Simulation summary

## La2O3 in P-3m1, -1.2% biaxial strain in the (10-10) plane
r2SCAN+D4 results
volume: 16.1 Å³ per atom
experiment: unstrained La2O3 (Ia-3): volume 18.62 Å³/atom (diffraction)